First-principles data

CsSrBrCl$_2$ in P4$_2$/mcm, tetragonal / r²SCAN+rVV10 / volume: 36.8 Å³/atom
lutetium tin telluride Lu$_2$SnTe$_4$ in P2/c, monoclinic / r²SCAN+rVV10 / volume: 33.4 Å³/atom
iron platinum phosphide FePt$_5$P in P4/mmm, tetragonal / DFT-r2SCAN / formation energy: -0.40 eV/atom
ytterbium osmium iridium boride YbOsIrB$_2$ in C2/c, monoclinic / DFT-r2SCAN / formation energy: -0.64 eV/atom
Cs-Sr-Bi compound CsSrBi in P4/nmm, tetragonal / r²SCAN+rVV10 / density: 4.84 g/cm³ / cohesive energy: 2.66 eV/atom
osmium oxide OsO$_4$ in C2/c, monoclinic / DFT-r2SCAN / net magnetic moment: 0.00 μB/atom
ZnGaSbTe in R3m, rhombohedral / DFT-HSE06 / computed least direct gap: 1.31 eV
strontium copper phosphide SrCu$_2$P$_4$ in Fddd, orthorhombic / DFT-r2SCAN / net magnetic moment: 0.00 μB/atom
actinium copper tin oxide Ac$_2$CuSnO$_6$ in P2$_1$/c, monoclinic / r²SCAN+rVV10 / formation energy: -2.68 eV/atom
sodium manganese aluminum oxide NaMn$_2$AlO$_6$ in C2/m, monoclinic / r²SCAN+rVV10 / Debye mean of the sound speeds: 3.28 km/s / highest sound speed in any direction: 9.48 km/s / lowest sound speed in any direction: 1.93 km/s / acoustic impedance of a polycrystal: 26.0 MRayl / least lattice thermal conductivity at 300 K by Cahill's model: 1.31 W/(m K)
(C2H8N)2(Br2)Cl2 in C2/m / r²SCAN+rVV10 / net magnetic moment: 0.00 μB/atom
Pd-Hg compound PdHg in P-43m, cubic, no spin / DFT-r2SCAN / volume: 19.2 Å³/atom; vs expt.: PdHg (P4/mmm): volume 16.91 Å³/atom (diffraction)